Task: estimate the r2SCAN meta-GGA result for monoclinic Ni2CaB2 (#15) (remark: metallic, and in good metals electrons carry most of the heat).
Answer: Wiedemann–Franz estimate of κe at T = 300 K 24 W/m·K, Pugh's ratio B/G 2.03, speed of sound (longitudinal) 6.94 km s⁻¹, S-wave velocity VS 3.78 km s⁻¹, vm 4.22 km s⁻¹, characteristic Debye temperature Θ 547 K and minimum lattice contribution to the thermal conductivity 1.5 W/m·K

Task: estimate the r2SCAN meta-GGA result for tetragonal Ga2InTi3 (#123) (remark: metallic, and in good metals electrons carry most of the heat).
Answer: Wiedemann–Franz estimate of κe at T = 300 K 45 W/m·K, Pugh's ratio B/G 1.64, speed of sound (longitudinal) 5.71 km s⁻¹, S-wave velocity VS 3.31 km s⁻¹, vm 3.67 km s⁻¹, characteristic Debye temperature Θ 429 K and minimum lattice contribution to the thermal conductivity 1.1 W/m·K

Task: estimate the r2SCAN meta-GGA result for ZrTiSi2 (P21/m) (remark: metallic, and in good metals electrons carry most of the heat).
Answer: Wiedemann–Franz estimate of κe at T = 300 K 33 W/m·K, Pugh's ratio B/G 1.52, speed of sound (longitudinal) 7.51 km s⁻¹, S-wave velocity VS 4.44 km s⁻¹, vm 4.92 km s⁻¹, characteristic Debye temperature Θ 578 K and minimum lattice contribution to the thermal conductivity 1.4 W/m·K

Task: estimate the r2SCAN meta-GGA result for tetragonal AlZnCuPd (#99) (remark: metallic, and in good metals electrons carry most of the heat).
Answer: Wiedemann–Franz estimate of κe at T = 300 K 110 W/m·K, Pugh's ratio B/G 3.01, speed of sound (longitudinal) 5.13 km s⁻¹, S-wave velocity VS 2.46 km s⁻¹, vm 2.76 km s⁻¹, characteristic Debye temperature Θ 347 K and minimum lattice contribution to the thermal conductivity 0.99 W/m·K

Q: What does r2SCAN meta-GGA give for TaRhPt (Imm2) (remark: metallic, and in good metals electrons carry most of the heat)?
A: The Wiedemann–Franz estimate of κe at T = 300 K is 35 W/m·K, the Pugh's ratio B/G is 2.91, the speed of sound (longitudinal) is 4.73 km s⁻¹, the S-wave velocity VS is 2.30 km s⁻¹, the vm is 2.58 km s⁻¹, the characteristic Debye temperature Θ is 308 K and the minimum lattice contribution to the thermal conductivity is 0.84 W/m·K.

Q: What does r2SCAN meta-GGA give for hexagonal Ir6WZr (#187) (remark: metallic, and in good metals electrons carry most of the heat)?
A: The Wiedemann–Franz estimate of κe at T = 300 K is 66 W/m·K, the Pugh's ratio B/G is 1.74, the speed of sound (longitudinal) is 5.43 km s⁻¹, the S-wave velocity VS is 3.10 km s⁻¹, the vm is 3.44 km s⁻¹, the characteristic Debye temperature Θ is 416 K and the minimum lattice contribution to the thermal conductivity is 1.1 W/m·K.

Q: What does r2SCAN meta-GGA give for orthorhombic Al3Ru4Ge (#47) (remark: metallic, and in good metals electrons carry most of the heat)?
A: The Wiedemann–Franz estimate of κe at T = 300 K is 90 W/m·K, the Pugh's ratio B/G is 1.92, the speed of sound (longitudinal) is 6.65 km s⁻¹, the S-wave velocity VS is 3.69 km s⁻¹, the vm is 4.11 km s⁻¹, the characteristic Debye temperature Θ is 516 K and the minimum lattice contribution to the thermal conductivity is 1.4 W/m·K.

Q: What does r2SCAN meta-GGA give for cubic MgDy (#221) (remark: metallic, and in good metals electrons carry most of the heat)?
A: The Wiedemann–Franz estimate of κe at T = 300 K is 17 W/m·K, the Pugh's ratio B/G is 1.95, the speed of sound (longitudinal) is 3.53 km s⁻¹, the S-wave velocity VS is 1.95 km s⁻¹, the vm is 2.17 km s⁻¹, the characteristic Debye temperature Θ is 215 K and the minimum lattice contribution to the thermal conductivity is 0.46 W/m·K.

Q: What does r2SCAN meta-GGA give for MoRh2Zn (P4/mmm) (remark: metallic, and in good metals electrons carry most of the heat)?
A: The Wiedemann–Franz estimate of κe at T = 300 K is 62 W/m·K, the Pugh's ratio B/G is 2.06, the speed of sound (longitudinal) is 5.93 km s⁻¹, the S-wave velocity VS is 3.22 km s⁻¹, the vm is 3.59 km s⁻¹, the characteristic Debye temperature Θ is 444 K and the minimum lattice contribution to the thermal conductivity is 1.2 W/m·K.

Task: estimate the r2SCAN meta-GGA result for monoclinic Sc4Se3S2 (#12) (remark: metallic, and in good metals electrons carry most of the heat).
Answer: Wiedemann–Franz estimate of κe at T = 300 K 14 W/m·K, Pugh's ratio B/G 1.48, speed of sound (longitudinal) 5.53 km s⁻¹, S-wave velocity VS 3.29 km s⁻¹, vm 3.64 km s⁻¹, characteristic Debye temperature Θ 390 K and minimum lattice contribution to the thermal conductivity 0.87 W/m·K

Task: estimate the r2SCAN meta-GGA result for hexagonal Zn4ScLa (#191) (remark: metallic, and in good metals electrons carry most of the heat).
Answer: Wiedemann–Franz estimate of κe at T = 300 K 15 W/m·K, Pugh's ratio B/G 1.64, speed of sound (longitudinal) 4.69 km s⁻¹, S-wave velocity VS 2.72 km s⁻¹, vm 3.02 km s⁻¹, characteristic Debye temperature Θ 331 K and minimum lattice contribution to the thermal conductivity 0.76 W/m·K

Task: estimate the r2SCAN meta-GGA result for tetragonal Ga3RhCa (#107) (remark: metallic, and in good metals electrons carry most of the heat).
Answer: Wiedemann–Franz estimate of κe at T = 300 K 26 W/m·K, Pugh's ratio B/G 3.10, speed of sound (longitudinal) 4.28 km s⁻¹, S-wave velocity VS 2.03 km s⁻¹, vm 2.29 km s⁻¹, characteristic Debye temperature Θ 255 K and minimum lattice contribution to the thermal conductivity 0.65 W/m·K

Task: estimate the r2SCAN meta-GGA result for Ca2ZnGa3Al4 (P-4m2) (remark: metallic, and in good metals electrons carry most of the heat).
Answer: Wiedemann–Franz estimate of κe at T = 300 K 31 W/m·K, Pugh's ratio B/G 2.02, speed of sound (longitudinal) 5.27 km s⁻¹, S-wave velocity VS 2.88 km s⁻¹, vm 3.21 km s⁻¹, characteristic Debye temperature Θ 354 K and minimum lattice contribution to the thermal conductivity 0.84 W/m·K

Q: What does r2SCAN meta-GGA give for tetragonal Al2Mo5W (#115) (remark: metallic, and in good metals electrons carry most of the heat)?
A: The Wiedemann–Franz estimate of κe at T = 300 K is 32 W/m·K, the Pugh's ratio B/G is 1.81, the speed of sound (longitudinal) is 6.54 km s⁻¹, the S-wave velocity VS is 3.69 km s⁻¹, the vm is 4.10 km s⁻¹, the characteristic Debye temperature Θ is 494 K and the minimum lattice contribution to the thermal conductivity is 1.3 W/m·K.

Q: What does r2SCAN meta-GGA give for tetragonal Pt4CaSi2 (#136) (remark: metallic, and in good metals electrons carry most of the heat)?
A: The Wiedemann–Franz estimate of κe at T = 300 K is 24 W/m·K, the Pugh's ratio B/G is 3.24, the speed of sound (longitudinal) is 4.52 km s⁻¹, the S-wave velocity VS is 2.11 km s⁻¹, the vm is 2.38 km s⁻¹, the characteristic Debye temperature Θ is 279 K and the minimum lattice contribution to the thermal conductivity is 0.75 W/m·K.

Q: What does r2SCAN meta-GGA give for monoclinic Hf2Se3 (#9) (remark: metallic, and in good metals electrons carry most of the heat)?
A: The PBEsol Wiedemann-Franz electronic thermal conductivity κel at 300 K is 7.2 W/m·K, the Pugh's ratio B/G is 1.60, the speed of sound (longitudinal) is 3.96 km s⁻¹, the S-wave velocity VS is 2.31 km s⁻¹, the vm is 2.56 km s⁻¹, the characteristic Debye temperature Θ is 270 K and the minimum lattice contribution to the thermal conductivity is 0.60 W/m·K.

Task: estimate the r2SCAN meta-GGA result for Hf2InC (R3m) (remark: metallic, and in good metals electrons carry most of the heat).
Answer: Wiedemann–Franz estimate of κe at T = 300 K 59 W/m·K, Pugh's ratio B/G 1.40, speed of sound (longitudinal) 4.84 km s⁻¹, S-wave velocity VS 2.92 km s⁻¹, vm 3.23 km s⁻¹, characteristic Debye temperature Θ 370 K and minimum lattice contribution to the thermal conductivity 0.88 W/m·K
Experiment gives Hf2InC (211 MAX phase, P63/mmc) a Debye temperature of 330 K (calorimetric).

Q: What does r2SCAN meta-GGA give for rhombohedral Nb2TaC2 (#166) (remark: metallic, and in good metals electrons carry most of the heat)?
A: The Wiedemann–Franz estimate of κe at T = 300 K is 45 W/m·K, the Pugh's ratio B/G is 1.79, the speed of sound (longitudinal) is 6.77 km s⁻¹, the S-wave velocity VS is 3.83 km s⁻¹, the vm is 4.26 km s⁻¹, the characteristic Debye temperature Θ is 541 K and the minimum lattice contribution to the thermal conductivity is 1.5 W/m·K.

Q: What does r2SCAN meta-GGA give for Cu7Ga (Fm-3m) (remark: metallic, and in good metals electrons carry most of the heat)?
A: The Wiedemann–Franz estimate of κe at T = 300 K is 200 W/m·K, the Pugh's ratio B/G is 2.86, the speed of sound (longitudinal) is 5.03 km s⁻¹, the S-wave velocity VS is 2.45 km s⁻¹, the vm is 2.76 km s⁻¹, the characteristic Debye temperature Θ is 361 K and the minimum lattice contribution to the thermal conductivity is 1.1 W/m·K.

Q: What does r2SCAN meta-GGA give for tetragonal Al2Cu2IrNiTi2 (#115) (remark: metallic, and in good metals electrons carry most of the heat)?
A: The Wiedemann–Franz estimate of κe at T = 300 K is 12 W/m·K, the Pugh's ratio B/G is 2.86, the speed of sound (longitudinal) is 5.67 km s⁻¹, the S-wave velocity VS is 2.77 km s⁻¹, the vm is 3.11 km s⁻¹, the characteristic Debye temperature Θ is 389 K and the minimum lattice contribution to the thermal conductivity is 1.1 W/m·K.

Q: What does r2SCAN+rVV10 give for Tb3SiBr3 (I4132) (remark: metallic, and in good metals electrons carry most of the heat)?
A: The electronic thermal conductivity at 300 K from the Wiedemann–Franz law (r2SCAN) is 8.3 W/m·K, the Pugh's ratio B/G is 1.55, the speed of sound (longitudinal) is 3.55 km s⁻¹, the S-wave velocity VS is 2.09 km s⁻¹, the vm is 2.31 km s⁻¹, the characteristic Debye temperature Θ is 229 K and the minimum lattice contribution to the thermal conductivity is 0.48 W/m·K.

Q: What does r2SCAN meta-GGA give for TaNbW6 (Cmmm) (remark: metallic, and in good metals electrons carry most of the heat)?
A: The Wiedemann–Franz estimate of κe at T = 300 K is 160 W/m·K, the Pugh's ratio B/G is 2.23, the speed of sound (longitudinal) is 5.11 km s⁻¹, the S-wave velocity VS is 2.71 km s⁻¹, the vm is 3.03 km s⁻¹, the characteristic Debye temperature Θ is 355 K and the minimum lattice contribution to the thermal conductivity is 0.91 W/m·K.

Q: What does r2SCAN meta-GGA give for cubic Al2Sc6CN (#225) (remark: metallic, and in good metals electrons carry most of the heat)?
A: The Wiedemann–Franz estimate of κe at T = 300 K is 34 W/m·K, the Pugh's ratio B/G is 1.20, the speed of sound (longitudinal) is 8.45 km s⁻¹, the S-wave velocity VS is 5.31 km s⁻¹, the vm is 5.85 km s⁻¹, the characteristic Debye temperature Θ is 669 K and the minimum lattice contribution to the thermal conductivity is 1.6 W/m·K.

Task: estimate the r2SCAN meta-GGA result for Ti2NbSb (P4/mmm) (remark: metallic, and in good metals electrons carry most of the heat).
Answer: Wiedemann–Franz estimate of κe at T = 300 K 27 W/m·K, Pugh's ratio B/G 1.87, speed of sound (longitudinal) 5.72 km s⁻¹, S-wave velocity VS 3.20 km s⁻¹, vm 3.56 km s⁻¹, characteristic Debye temperature Θ 404 K and minimum lattice contribution to the thermal conductivity 0.98 W/m·K

Q: What does r2SCAN meta-GGA give for cubic Pt7Ru (#225) (remark: metallic, and in good metals electrons carry most of the heat)?
A: The Wiedemann–Franz estimate of κe at T = 300 K is 33 W/m·K, the Pugh's ratio B/G is 3.71, the speed of sound (longitudinal) is 4.20 km s⁻¹, the S-wave velocity VS is 1.87 km s⁻¹, the vm is 2.11 km s⁻¹, the characteristic Debye temperature Θ is 254 K and the minimum lattice contribution to the thermal conductivity is 0.72 W/m·K.

Q: What does r2SCAN meta-GGA give for cubic GaMg3N (#221) (remark: metallic, and in good metals electrons carry most of the heat)?
A: The Wiedemann–Franz estimate of κe at T = 300 K is 55 W/m·K, the Pugh's ratio B/G is 1.37, the speed of sound (longitudinal) is 6.90 km s⁻¹, the S-wave velocity VS is 4.20 km s⁻¹, the vm is 4.64 km s⁻¹, the characteristic Debye temperature Θ is 554 K and the minimum lattice contribution to the thermal conductivity is 1.4 W/m·K.

Task: estimate the r2SCAN meta-GGA result for Ti3AlC2 (P63/mmc) (remark: metallic, and in good metals electrons carry most of the heat).
Answer: Wiedemann–Franz estimate of κe at T = 300 K 43 W/m·K, Pugh's ratio B/G 1.22, speed of sound (longitudinal) 9.09 km s⁻¹, S-wave velocity VS 5.69 km s⁻¹, vm 6.27 km s⁻¹, characteristic Debye temperature Θ 801 K and minimum lattice contribution to the thermal conductivity 2.1 W/m·K
When Ti3AlC2 (P63/mmc) is measured, the longitudinal speed of sound is 8.88 km/s (polycrystal, ultrasonic pulse-echo), the transverse speed of sound is 5.44 km/s (polycrystal, ultrasonic pulse-echo) and the Debye temperature is 758 K (312 MAX phase, from elastic constants).

Q: What does r2SCAN meta-GGA give for hexagonal TaYB4 (#191) (remark: metallic, and in good metals electrons carry most of the heat)?
A: The Wiedemann–Franz estimate of κe at T = 300 K is 89 W/m·K, the Pugh's ratio B/G is 1.03, the speed of sound (longitudinal) is 7.98 km s⁻¹, the S-wave velocity VS is 5.19 km s⁻¹, the vm is 5.69 km s⁻¹, the characteristic Debye temperature Θ is 778 K and the minimum lattice contribution to the thermal conductivity is 2.2 W/m·K.

Task: estimate the r2SCAN meta-GGA result for Zr6Ni16Ge7 (Fm-3m) (remark: metallic, and in good metals electrons carry most of the heat).
Answer: Wiedemann–Franz estimate of κe at T = 300 K 10 W/m·K, Pugh's ratio B/G 2.09, speed of sound (longitudinal) 6.03 km s⁻¹, S-wave velocity VS 3.26 km s⁻¹, vm 3.64 km s⁻¹, characteristic Debye temperature Θ 457 K and minimum lattice contribution to the thermal conductivity 1.2 W/m·K

Task: estimate the r2SCAN meta-GGA result for tetragonal Ga5IrHf (#123) (remark: metallic, and in good metals electrons carry most of the heat).
Answer: Wiedemann–Franz estimate of κe at T = 300 K 24 W/m·K, Pugh's ratio B/G 2.68, speed of sound (longitudinal) 4.32 km s⁻¹, S-wave velocity VS 2.16 km s⁻¹, vm 2.42 km s⁻¹, characteristic Debye temperature Θ 281 K and minimum lattice contribution to the thermal conductivity 0.73 W/m·K

Q: What does r2SCAN meta-GGA give for tetragonal InZrIr2 (#139) (remark: metallic, and in good metals electrons carry most of the heat)?
A: The Wiedemann–Franz estimate of κe at T = 300 K is 83 W/m·K, the Pugh's ratio B/G is 2.19, the speed of sound (longitudinal) is 4.87 km s⁻¹, the S-wave velocity VS is 2.60 km s⁻¹, the vm is 2.90 km s⁻¹, the characteristic Debye temperature Θ is 335 K and the minimum lattice contribution to the thermal conductivity is 0.84 W/m·K.

Task: estimate the r2SCAN meta-GGA result for MnSn2 (I4/mcm) (remark: metallic, and in good metals electrons carry most of the heat).
Answer: PBEsol Wiedemann-Franz electronic thermal conductivity κel at 300 K 13 W/m·K, Pugh's ratio B/G 1.37, speed of sound (longitudinal) 3.79 km s⁻¹, S-wave velocity VS 2.31 km s⁻¹, vm 2.55 km s⁻¹, characteristic Debye temperature Θ 275 K and minimum lattice contribution to the thermal conductivity 0.61 W/m·K